Simulation summary

Calculations on rhombohedral InSe (indium monoselenide) in R3m, #160 with HSE06@PBE yield a computed bandgap energy of 0.89 eV. As measured, it has a band gap of 1.35 eV (at an unstated temperature, from exciton peaks in transmission).
With SevenNet-0 (machine-learned potential), we obtain for monoclinic Al12P9Sb2As in Cm, #8 a v_L (polycrystal) of 6.461 km/s, a transverse elastic wave velocity in the polycrystal of 3.307 km/s and an elastic Debye temperature θ_D of 392.6 K.
Calculations on monoclinic Sc2AlInN4 in Cm, #8 with revTPSS yield a harmonic average of the effective mass of holes over crystal directions of 0.492 m₀.
With DFT-r2SCAN, we obtain for the (11-20) facet of CuPt-ordered InGaSb2 (film 4.5 angstroms in thickness) an ionization potential of 5.05 eV.
With DFT-PBEsol, we obtain for tetragonal Hf5ZrN8 in I-4, #82 an incompressibility of 133 GPa.
With PBE+D3(BJ), we obtain for monoclinic AlInGaSe2S in Cm, #8 a conduction-band effective mass of 0.19 m₀.
With DFT-r2SCAN, we obtain for tetragonal YPtGa3 in I-4m2, #119 an average DOS within approximately ±0.2 eV of the Fermi level of 0.394 states/eV per atom.
With HSE06@PBE, we obtain for a neutral Nb vacancy in KNbO3 in Amm2 (under -1% of biaxial strain in the (100) plane, 30-atom cell) (remark: doubtful) a computed maximum gap around the Fermi energy of 2.694 eV.
With PET-MAD-S 1.6 (machine-learned potential), we obtain for CaGa2Sb2 in R-3m a polycrystalline shear modulus in the Voigt-Reuss-Hill approximation of 25.37 GPa, a Young's modulus E in the Hill approximation of 64.33 GPa, a second-order elastic constant C11 of 90.63 GPa, a second-order elastic constant C12 of 25.07 GPa, a second-order elastic constant C13 of 32.00 GPa and a second-order elastic constant C33 of 60.88 GPa.
With DFT-PBEsol, we obtain for hexagonal Al3Zn in P6_3/mmc, #194 an average DOS within approximately ±0.4 eV of the Fermi level of 0.403 states/eV per atom and a mixing energy relative to Al and Zn in the P63/mmc structure of 47.52 meV/atom.
With rev-vdW-DF2, we obtain for ZrTiSe2Te2 in Pm an average DOS within approximately ±0.4 eV of the Fermi level of 0.380 states/eV per atom.
With DFT-HSE06, we obtain for the (010) facet of orthorhombic Si2P2S in Cmc2_1, #36 (film 12.5 angstroms in thickness) a computed min. direct gap of 2.115 eV.
With DFT-PBE, we obtain for the (010) surface of Ti2PtNiSi2 in Pmc21 (21.7 Å film) a mean distance to the closest neighbouring atom of 2.433 Å, a film thickness (nucleus to nucleus) of 20.24 Å and a minimum nearest-neighbour distance of 2.303 Å.
With HSE06@PBE, we obtain for the (11-20) facet of wurtzite SiGe in P6_3mc, #186 (7.8 Å film with H-terminated surfaces) a computed min. direct gap of 2.844 eV.
Calculations on a Nb_Ti center in hexagonal TiMoS4 in P-6m2, #187 (1-in-4 replacement) with r2SCAN+D3(BJ) yield an average DOS within approximately ±0.4 eV of the Fermi level of 0.273 states/eV per atom.
Calculations on the (001) facet of monoclinic CoPtNi in P2/m, #10 (film 12.8 angstroms in thickness) with DFT-PBE yield an average DOS within approximately ±0.2 eV of the Fermi level of 1.258 states/eV per atom, a spin polarisation in the vicinity of the Fermi level of -67.75 % and a highest spin magnetic moment among all atomic sites of 1.914 Bohr magnetons.
Calculations on a 2D sheet of monoclinic PdTaNbSe6 in Cm, #8 (thickness 1 layer) with PBE+D3(BJ) yield an average DOS within approximately ±0.2 eV of the Fermi level of 0.181 states/eV per atom.
Calculations on the (0001) facet of Na3As-type sodium phosphide (film 8.8 angstroms in thickness) with DFT-r2SCAN (remark: doubtful: it includes the strain energy of another functional's geometry) yield a surface energy γ of 0.38 J m⁻².
With DFT (LDA), we obtain for the (100) facet of wurtzite-derived magnesium germanium nitride (film 11.1 angstroms in thickness) an ionization potential of 4.93 eV.
Calculations on the (010) surface of SnGeSi4 in Imm2 (6.1 Å film, hydrogen-capped) with DFT (LDA) yield a CBM depth below vacuum of 3.72 eV.
With HSE03, we obtain for the (11-20) facet of rhombohedral In3GaAlP5 in R3m, #160 (film 4.0 angstroms in thickness) a CBM depth below vacuum of 3.46 eV.
Calculations on monoclinic FeTeS in P2_1/c, #14 with DFT-PBE yield an incompressibility of 111 GPa.
With DFT-r2SCAN, we obtain for a neutral Ca-on-Li antisite (next to 3 Li and 3 Si) in Li4CaMgSi2 in R3m (32-atom cell) an average DOS within approximately ±0.4 eV of the Fermi level of 0.144 states/eV per atom.
With DFT-PBEsol, we obtain for orthorhombic Sr2Au2PBi in Amm2, #38 a computed bandgap energy of 0.00 eV.